With MS-B86bl, we obtain for the Co-Pd compound CoPd2 [Immm] (+2.25% biaxial strain in the (001) plane, other dimensions held) an electronic density of states near the Fermi level (within about 0.2 eV) of 0.573 states/eV per atom, a ⟨vF⟩ of 5.119 10⁵ m/s, a spin polarization around the Fermi energy of -48.31 % and a highest spin moment of any atom of 2.214 μ_B.

Calculations on FeMnBi3Sb3O14 [R-3m] with PBEsol (remark: not the ground state) yield an electronic density of states near the Fermi level (within about 0.4 eV) of 0.235 states/eV per atom, a spin polarization around the Fermi energy of -43.34 % and a highest spin moment of any atom of 4.309 μ_B.

With DD-PBE0, we obtain for CdGeI4 [C2/m] a computed E_gap of 2.73 eV.

Calculations on LaAsS [Pnma] with mBEEF yield a ΔHf of -1.83 eV/atom.

Calculations on the Mo-Nb-W compound Mo2NbW5 [Cmmm] with PBEsol yield an atomic volume of 15.8 Å^3/atom.

Calculations on MoBr4 [C2/m] with LDA yield a highest spin moment of any atom of 0.181 μ_B.

Calculations on the iron indium silicide Fe5In2Si [Fmmm] with PET-OMat-S (machine-learned potential) (remark: not the ground state) yield an incompressibility of 116 GPa.

Calculations on Cu2UP2O10 [C2/m] with HLE17 yield a highest spin moment of any atom of 0.605 μ_B.

With PET-OMat-S (machine-learned potential), we obtain for the Ni-Zn-In compound Ni9ZnIn2 [P4/mmm] a frequency of the lowest Γ-point optical mode (negative values denote imaginary frequencies) of 86.81 cm^-1.

With GFN1-xTB (tight binding), we obtain for the tin tungsten selenide SnW3Se8 [Imm2] (remark: doubtful: it relaxed to a cell whose proportions differ from the given one's by over 8%) an atomic volume of 19.4 Å^3/atom.

With PBEsol, we obtain for the cadmium beryllium selenide Cd3Be2Se5 [Imm2] (remark: doubtful) a ⟨ε∞⟩ of 7.208 and a n∞ (orientational average) of 2.685.

Calculations on Pb3Si3N8 [P-6] (-0.8% biaxial strain in the (0001) plane) with PBEsol yield a strain-induced change in total energy of 1.455 meV per atom and a mean in-plane stress σ∥ (positive = tensile) of -1.942 GPa.

With HSE06, we obtain for SbSO [I4/mmm] (remark: doubtful: it includes the strain energy of another functional's geometry) a ΔHf of -0.63 eV/atom.

With optB88-vdW, we obtain for C6H6O4 [P21] (at 4 GPa) a reciprocal of the direction-averaged inverse hole effective mass of 2.492 m₀.

Calculations on the Sc-Pt-Cd compound ScPt6Cd [P4/mmm] with r²SCAN+SOC yield a ΔHf of -0.66 eV/atom.

With PBEsol, we obtain for the titanium cobalt arsenide TiCo2As2 [P-3m1] (+0.5% uniaxial strain along [1-100]) a computed E_gap of 0.00 eV.

Calculations on the cesium scandium manganese iodide CsScMnI6 [P312] (-3% biaxial strain in the (0001) plane) with CHGNet 0.3.0 (machine-learned potential) yield an atomic volume of 46.9 Å^3/atom.

With PBEsol+DMFT, we obtain for RuInO4 [P21/c] a largest screened d-shell local moment in the paramagnetic phase of 2.279 μ_B and a largest instantaneous d-shell magnetic moment of 2.622 μ_B.

With LAK, we obtain for the magnesium bismuth oxide MgBi2O6 [P-31m] a ΔHf of -1.32 eV/atom.

Calculations on A15 Cr3Ge with r²SCAN yield an atomic volume of 11.7 Å^3/atom.

With r²SCAN+D3(BJ), we obtain for HfPtVS6 [P-31c] a D_calc of 5.738 g/cc, a mean NN distance of 2.403 Å, an a-axis lattice constant of 5.953 Å and a c-axis length of 11.63 Å.

With WC, we obtain for the Li-Nb-Ir-Al compound LiNbIrAl [P4222] an electronic density of states near the Fermi level (within about 0.4 eV) of 0.519 states/eV per atom.

Calculations on Cs4Mg2SnSi [Amm2] with PET-OMat-S (machine-learned potential) yield a ΔHf of -0.05 eV/atom.

With rMGGAC, we obtain for Ag2GeS3 [Cc] (+3% biaxial strain in the (001) plane) a computed E_gap of 1.18 eV. In the lab, unstrained Ag2GeS3 (Cmc21) shows a band gap of 1.98 eV (optical absorption edge).